Within PET-OMat-S+D3(BJ) (machine-learned potential), C2H6N10O2 (space group P-1) (at 2 GPa) is found to have a volume of 8.3 Å³/atom. Experiment gives C2H6N10O2 (P-1) at ambient pressure a volume of 8.73 Å³/atom (153 K, diffraction).
Within r²SCAN, trigonal titanium niobium indium carbide TiNbInC (space group P-3m1) (constrained to the HfNbInC lattice) is found to have a mean distance to the nearest neighbour of 2.428 Å and a mean distance from the Ti site to its 3 nearest neighbours of 2.174 Å.
monoclinic Cu4TiPbS4Se2 (space group Cm) was studied in PBEsol, where its energy of formation equals -0.45 eV/atom.
Within r2SCAN+SOC, ScPt2Ag (space group P4/mmm) is found to have a density of states within about 0.2 eV of the Fermi level of 0.166 states/eV per atom and a mean Fermi velocity of 5.339 10⁵ m/s.
Within PBEsol, hexagonal intermetallic CrNi3 (space group P63/mmc) (remark: not the ground state) is found to have an energy of formation of 0.00 eV/atom.
Within PET-MAD-S 1.6 (machine-learned potential), tetragonal indium gallium aluminum antimonide InGa2AlSb4 (space group P-42m) is found to have a lowest optical phonon at the zone centre (negative if imaginary) of 46.09 cm⁻¹.
Within HSE06, CdMg7S6Se2 (space group P3m1) is found to have a theoretical smallest direct gap of 3.440 eV.
Within PBEsol+SOC, tetragonal intermetallic CrRh2Pb (space group I4/mmm) is found to have a net moment of 0.00 μB/atom.
Within r²SCAN, trigonal Li14P2N6O3 (space group P-3) (+2.4% equibiaxial strain in (0001), other strain components zero) (remark: doubtful) is found to have a hole mass (harmonic mean over directions) of 2.730 m_e.
Within SevenNet-0 (machine-learned potential), CsDyO2 (space group R-3m) is found to have an elastic constant C44 of 20.78 GPa, a Poisson's ratio (Hill average) of 0.293, a longitudinal speed of sound in a polycrystal of 4.204 km/s, a transverse speed of sound in a polycrystal of 2.275 km/s and an elastic Debye temperature of 284.1 K.
NiSiP2 (space group P-4m2) was studied in PBEsol, where its theoretical band gap equals 0.00 eV.
MoFeIrGe (space group F-43m) was studied in rSCAN (remark: not the ground state), where its volume equals 13.9 Å³/atom.
CO2-III was studied in LDA, where its hole mass (harmonic mean over directions) equals 2.346 m_e.
Within r²SCAN, orthorhombic molybdenum iron boride MoFe2B4 (space group Immm) ((001)-plane biaxial strain: +2%) is found to have a density of states within about 0.2 eV of the Fermi level of 0.444 states/eV per atom, a spin polarisation near the Fermi level of -20.81 %, a largest spin moment on one atom of 1.576 μB, an energy relative to the unstrained cell of 11.41 meV/atom and a mean in-plane stress, positive in tension of 10.92 GPa.
Within PBEsol, triclinic Hg3STe2 (space group P1) is found to have a volume of 27.9 Å³/atom.
tetragonal intermetallic Sc4ZrCd5 (space group P4/mmm) (constrained to the Sc4ZrZn5 lattice) was studied in r²SCAN, where its density of states within about 0.2 eV of the Fermi level equals 0.903 states/eV per atom.
In4AlP4Sb (space group Imm2) (-3% biaxial strain in the (001) plane) was studied in HSE06, where its onset of strong absorption (10 per μm) equals 2.719 eV, its reflectance at 589 nm equals 29.61 %, its refractive index at 589 nm equals 3.370, its refractive index at 193 nm equals 1.518 and its extinction coefficient at 193 nm equals 2.728.
Within HISS, rhombohedral niobium molybdenum sulfide NbMoS4 (space group R3m) (sheared by +3% between the [11-20] and [1-100] axes) is found to have a density of states within about 0.2 eV of the Fermi level of 0.355 states/eV per atom.
rhombohedral yttrium nickel zinc oxide Y2NiZnO6 (space group R-3) was studied in MACE-MPA-0 (machine-learned potential), where its elastic constant C44 equals 25.45 GPa, its Poisson's ratio (Hill average) equals 0.415, its longitudinal speed of sound in a polycrystal equals 5.650 km/s, its transverse speed of sound in a polycrystal equals 2.155 km/s and its elastic Debye temperature equals 325.7 K.
Within GW (G0W0 from r2SCAN), AsCl5 (space group C2/m) (at 1 GPa) is found to have a theoretical smallest direct gap of 3.067 eV.
monoclinic zirconium manganese oxide ZrMnO4 (space group P21/c) was studied in LMBJ, where its largest spin moment on one atom equals 2.527 μB.
Within r²SCAN, rhombohedral nickel molybdenum fluoride NiMoF6 (space group R-3) is found to have a net moment of 0.00 μB/atom.
Within PET-OMat-S (machine-learned potential), trigonal InAl5PSb5 (space group P3m1) is found to have an energy of formation of -0.16 eV/atom.
orthorhombic gold indium antimonide Au2In3Sb2 (space group Fmm2) (at 4 gigapascals) was studied in PBEsol, where its density of states within about 0.2 eV of the Fermi level equals 0.408 states/eV per atom.